PBEsol run on CaTiSiO5 (space group C2/c) finished: formation enthalpy = -3.13 eV atom⁻¹ [measured: CaTiSiO5 (titanite, P21/c): formation enthalpy = -2596.7 kJ/mol (298.15 K)]
PET-OMat (a learned potential that was trained on PBE), at its own relaxed structure and not DFT's run on RhGe (rhodium monogermanide) (space group Pnma) finished: formation enthalpy = -0.53 eV atom⁻¹ [measured: formation enthalpy = -110 kJ/mol (by direct synthesis calorimetry)]
r2SCAN run on α-bismuth triselenide finished: formation enthalpy = -0.43 eV atom⁻¹ [measured: formation enthalpy = -0.2901 eV/atom (298 K, thermochemical measurement)]
HSE06, corrected for spin-orbit coupling run on AuLaSb₂ (space group P4/nmm) finished: formation enthalpy = -0.90 eV atom⁻¹
PBE+D3 run on orthorhombic potassium tetrathioantimonate finished: formation enthalpy = -0.96 eV atom⁻¹
rVV10 run on TiB (space group Pnma) finished: formation enthalpy = -0.78 eV atom⁻¹ [measured: formation enthalpy = -38.3 kcal/mol (298 K, high-temperature equilibrium)]
r2SCAN+D3 run on seligmannite CuPbAsS₃ finished: formation enthalpy = -0.39 eV atom⁻¹
PBE run on chrysoberyl (beryllium aluminum oxide) finished: formation enthalpy = -2.93 eV atom⁻¹ [measured: formation enthalpy = -2291.2 kJ/mol (298 K)]
r2SCANh run on beta-RuP4 (space group P-1) finished: formation enthalpy = -0.58 eV atom⁻¹
r2SCAN+D3 run on ferruccite (sodium fluoborate) (space group Cmcm) finished: formation enthalpy = -3.19 eV atom⁻¹ [measured: formation enthalpy = -1844.7 kJ/mol (298 K)]
MACE-MPA-0 (a learned potential that was trained on PBE), at its own relaxed structure and not DFT's run on strontianite (SrCO3) (space group Pnma) finished: formation enthalpy = -2.23 eV atom⁻¹ [measured: formation enthalpy = -2.5255 eV/atom (298 K)]
BEEF-vdW run on GaTi₂ (space group P6₃/mmc) finished: formation enthalpy = -0.38 eV atom⁻¹ [measured: formation enthalpy = -117 kJ/mol (powder, 298 K, direct synthesis calorimetry)]
HSEsol run on Sr₄V₂O₂₁Se₆ (space group Fdd2) finished: formation enthalpy = -1.87 eV atom⁻¹
r2SCAN run on andradite (Fe₂Ca₃Si₃O₁₂) finished: formation enthalpy = -2.88 eV atom⁻¹ [measured: formation enthalpy = -5771 kJ/mol (andradite, 298.15 K)]
MS2 run on ottemannite ditin trisulfide finished: formation enthalpy = -0.48 eV atom⁻¹ [measured: formation enthalpy = -63 kcal/mol (298 K)]
RPBE run on B2 CdTm finished: formation enthalpy = -0.30 eV atom⁻¹